1. YGaN2 [I4_1/amd], lattice fixed to that of YAlN2: MS2 average electron effective mass 0.43 m_0
2. ZrWSi2 [Pmmm]: DFT (LDA) ΔHf -0.2 eV atom⁻¹
3. GdInN2 [R-3m], +3% biaxial strain in the (0001) plane: DFT-r2SCAN magnetic moment per atom 1.8 Bohr magnetons per atom
4. Cu (copper) [Fm-3m]: DFT-PBE elastic stiffness coefficient c44 74.13 GPa, ν_VRH 0.340, isotropic aggregate VP 4.780 km/s, shear sound speed (polycrystalline) 2.352 km/s, Debye temperature from elastic constants 341.6 K; vs measured: C44 = 75.4 GPa (single crystal, 298 K, adiabatic), Poisson's ratio = 0.33 (polycrystal, cast), longitudinal speed of sound = 4760 m/s, or 4.76 km/s (298 K, annealed), transverse speed of sound = 2.33 km/s (293 K, ultrasonic), Debye temperature = 343 K (calorimetric, low temperature)
5. InBN2 [Cm], uniaxial ε_[010] = +3%, ε⊥ = 0: DFT-r2SCAN computed band-gap energy 0.5 eV
6. ordered In0.5Ga0.5AlSe3 [R3], +1% [11-20] uniaxial strain: WC strain energy Es 0.554 meV/atom, applied uniaxial stress (σ > 0 for tension) 0.875 GPa
7. Al2NP [P-4m2]: revPBE bulk elastic modulus 110 GPa
8. SrLaFe2O6 [P4/mmm], spin polarization neglected: DFT-r2SCAN computed band-gap energy 0.0 eV
9. TaWMoN3 [R3], biaxially strained by -1.5% in the (0001) plane: DFT-PBE cell volume per atom 10 Å³ per atom
10. CoCl2 (cobalt dichloride), 2D form, +1.5% uniaxial strain along the shortest lattice vector, other dimensions fixed: HSE03 maximum spin magnetic moment on a single atom 2.654 μ_B
11. W2MoCrN4 [Cm], biaxially strained by +1.5% in the (100) plane: DFT-PBE (remark: doubtful) average DOS within approximately ±0.2 eV of the Fermi level 0.501 states/eV per atom, strain energy Es 8.231 meV/atom, half-trace of the in-plane stress tensor (compression negative) 9.078 GPa
12. NbTi3O8 [C222], biaxially strained by -1% in the (001) plane: MACE-MPA-0 (machine-learned potential) strain energy Es 1.421 meV/atom, half-trace of the in-plane stress tensor (compression negative) -1.869 GPa
13. α-germanium monoselenide [Pnma]: rev-vdW-DF2 unit cell dimension a 11.07 angstrom, b lattice parameter 3.898 angstrom, lattice parameter c 4.374 angstrom, density 5.334 g/cm3, average nearest-neighbor distance ⟨dNN⟩ 2.585 angstrom; vs measured: a = 10.833, b = 3.836, c = 4.395 Å (orthorhombic alpha-GeSe, single crystal, 250.7 K, Pnma setting, single-crystal XRD, on the paper's own axes), density = 5.6 g/cm³
14. Al4SnSiO10 [Amm2]: HSE06@PBE computed minimum vertical band gap 5.527 eV
15. NbTi3Si4 [Pmmm]: PET-OMat-S (machine-learned potential) (remark: without LO-TO splitting) top zone-centre optical mode 381 cm⁻¹
16. K2SbNbO6 [P4/mmm]: PET-OMAD-S (machine-learned potential) cell volume per atom 13 Å³ per atom
17. GaAlNAs [P3m1], -3% biaxial (0001) strain at constant perpendicular cell length: LAK (remark: doubtful: it includes the strain energy of another functional's geometry) strain energy Es 45.54 meV/atom
18. InGa2P3 [P6_3mc]: DFT-r2SCAN bulk elastic modulus 79 GPa
19. Mg3Cu5 [C222]: DFT-PBEsol cell volume per atom 14 Å³ per atom
20. SnSi5C6 [P3m1], biaxially strained by -0.8% in the (0001) plane: GFN1-xTB (tight binding) hole eff. mass (directional harmonic avg.) 1.182 m_0, strain energy Es 2.341 meV/atom, half-trace of the in-plane stress tensor (compression negative) -4.088 GPa
21. alpha-aluminum trifluoride: PW91 computed minimum vertical band gap 8.024 eV; vs measured: band gap = 11.0 eV (approximate value)
22. FeCoPtNi [Pmmm]: PET-OMat-S (machine-learned potential) bulk elastic modulus 178 GPa
23. RuP2 (ruthenium diphosphide) [Pnnm], lattice fixed to that of FeP2: PET-MAD-S 1.6+D3(BJ) (machine-learned potential) isotropic shear modulus μ (Hill approximation) 202.1 GPa, VRH-averaged elastic modulus E 523.9 GPa, ν_VRH 0.296, isotropic aggregate VP 9.762 km/s, shear sound speed (polycrystalline) 5.254 km/s, Debye temperature from elastic constants 756.0 K
24. HfMn2 [P6_3/mmc], biaxially strained by +2% in the (11-20) plane: PET-MAD-S 1.6 (machine-learned potential) cell volume per atom 14 Å³ per atom; vs measured: unstrained HfMn2 (P63/mmc): volume = 14.79 Å³/atom (diffraction)